BeGeN2 in I-42d by DFT-PBEsol => K0 203 GPa
BaO (barium oxide) in P63/mmc, initial structure: wurtzite by DFT-PBEsol => K0 63 GPa [experiment: BaO (halite, Fm-3m): bulk modulus = 66.2 GPa (isothermal)]
B3Al2As4Sb in R3m by PET-OMat-S (machine-learned potential) => K0 87 GPa
CuLaBaSe4 in I4mm by MACE-MPA-0 (machine-learned potential) => K0 57 GPa
In3ScCd2O8 in R-3m by MACE-MPA-0+D3(BJ) (machine-learned potential) => K0 135 GPa
Ga6NP5 in Pmm2 by GFN1-xTB (tight binding) => K0 71 GPa
ordered Hg0.5Zn0.5Se in P-4m2 by Stillinger-Weber (force field) => K0 58 GPa
wulfenite (lead molybdate) by PET-OMAD-S (machine-learned potential) => K0 70 GPa [experiment: bulk modulus = 64 GPa (scheelite, single crystal, single-crystal x-ray diffraction up to 4 GPa)]
AgCu3Cl4 in I-42m by MACE-MPA-0 (machine-learned potential) => K0 38 GPa
AlGa2MgBa in I-4m2 by DFT-PBEsol => K0 50 GPa
NiAg2Sn2 in P-6m2 by DFT-PBEsol => K0 103 GPa
MgSnO3 in R32 by PET-OMAD-S (machine-learned potential) => K0 154 GPa
BeZnGe2N4 in I-4 by PET-MAD-S 1.6+D3(BJ) (machine-learned potential) => K0 194 GPa
AlCuNiZr in P-6m2 by SevenNet-l3i5 (machine-learned potential) => K0 130 GPa
MnFe2Rh in I4/mmm by DFT-PBEsol (remark: doubtful) => K0 188 GPa
ordered Mg0.375Cd0.125Zn0.5S in P3m1 by DFT-PBEsol => K0 67 GPa